At the HSE06 hybrid DFT level, ScHfB4 (space group P6/mmm) shows a calculated band gap Eg of 0.00 eV.
According to HSE06 hybrid DFT, GaSn2CuO4 (space group C2/m) (uniaxial ε_[001] = +3%, ε⊥ = 0) has a calculated band gap Eg of 2.11 eV.
At the HSE06 hybrid DFT level, NaScCdH6 (space group P-6) shows a calculated band gap Eg of 3.10 eV.
According to vdW-DF2, LuY2LaO6 (space group P3m1) ((0001)-plane biaxial strain: -1%) (remark: doubtful: the cell isn't fully relaxed) has a calculated band gap Eg of 3.81 eV.
Experimentally, MgTe (phase not stated) at ambient pressure has a band gap of 3.49 eV. According to SCAN, B1 magnesium telluride (at 1 GPa) has a calculated band gap Eg of 0.96 eV.
According to HSE06 hybrid DFT, InLu5 (space group P4/mmm) has a calculated band gap Eg of 0.00 eV.
Measurements on unstrained PdP2 (C2/c) find a band gap of 0.65 eV. At the MGGAC level, palladium diphosphide (space group C2/c) (at the lattice parameters of NiP2) shows a calculated band gap Eg of 0.76 eV.
At the HISS+SOC level, ordered Ta2Mo0.5W2.5 (space group P4/mmm) shows a calculated band gap Eg of 0.00 eV.
At the r2SCAN meta-GGA level, Y2La2O4TeSe (space group Amm2) shows a calculated band gap Eg of 2.52 eV.
At the DD-RSH-CAM level, AlYI4 (space group C2/m) (at the lattice parameters of YGaI4) shows a calculated band gap Eg of 1.57 eV.
According to HSE06 hybrid DFT, Zn2CdTe3 (space group P3m1) has a calculated band gap Eg of 1.75 eV.
According to HSE06 hybrid DFT, Pt3CoCa2 (space group C2/m) has a calculated band gap Eg of 0.00 eV.
According to WC, Mg6CdO7 (space group R-3m) (on the lattice of Mg6ZnO7) has a calculated band gap Eg of 2.78 eV.
At the r2SCAN meta-GGA level, In2Ba (space group Imma) ((001)-plane biaxial strain: +0.75%) shows a calculated band gap Eg of 0.00 eV.
At the r²SCAN+D3(BJ) level, BiTlMg (space group F-43m) shows a calculated band gap Eg of 0.50 eV.
According to HISS, Zn2Cd2SeS2Te (space group Cm) has a calculated band gap Eg of 1.88 eV.
According to rSCAN, CaRhSi3 (space group I4mm) (on the lattice of CaRhGe3) has a calculated band gap Eg of 0.00 eV.
According to HSE06 hybrid DFT, GaIn4YN6 (space group C2/m) has a calculated band gap Eg of 1.13 eV.
According to evGW0@r²SCAN, Na3In2GaO6 (space group P-31m) (+1% uniaxial strain along [0001]) has a calculated band gap Eg of 4.17 eV.
In the lab, CdAl2Se4 (I-4) shows a band gap of 3.08 eV (13 K, optical energy gap). At the evGW0@r²SCAN level, defect chalcopyrite cadmium aluminum selenide shows a calculated band gap Eg of 3.66 eV.
According to HSE06 hybrid DFT, rhombohedral potassium niobate ((0001)-plane biaxial strain: +2%) has a calculated band gap Eg of 3.71 eV.
According to PBEsol+DMFT, WNb3 (space group Pm-3n) has a calculated band gap Eg of 0.00 eV.
According to HSE06 hybrid DFT, Ti4N3 (space group Cmmm) (ε_[010] = -2.25%, uniaxial) has a calculated band gap Eg of 0.00 eV.
According to GW (G₀W₀@HSE06), In2AgAsS2 (space group I-4m2) (at 2 GPa) has a calculated band gap Eg of 0.99 eV.
According to HSE06 hybrid DFT, GeTiO4 (space group Cmmm) has a calculated band gap Eg of 2.90 eV.
According to HSE06 hybrid DFT, In3AlSbAs3 (space group Pmm2) has a calculated band gap Eg of 0.69 eV.
At the GGA-PBEsol level, Al2InScN4 (space group C2/m) shows a calculated band gap Eg of 1.95 eV.
At the r2SCAN meta-GGA level, K2NaBr3 (space group I4/mmm) (at the lattice parameters of NaK2Cl3) shows a calculated band gap Eg of 5.33 eV.
At the DFT-LDA level, MgTlAsCl6 (space group P312) shows a calculated band gap Eg of 2.69 eV.
At the HSE06 hybrid DFT level, Pb7Se2Te5 (space group C2/m) shows a calculated band gap Eg of 0.96 eV.
At the r²SCAN+SOC level, lead sesquioxide (space group P2_1/c) (at 12 GPa) shows a calculated band gap Eg of 1.33 eV.
At the DFT-LDA level, Li3BiSe3S (space group Cm) shows a calculated band gap Eg of 0.64 eV.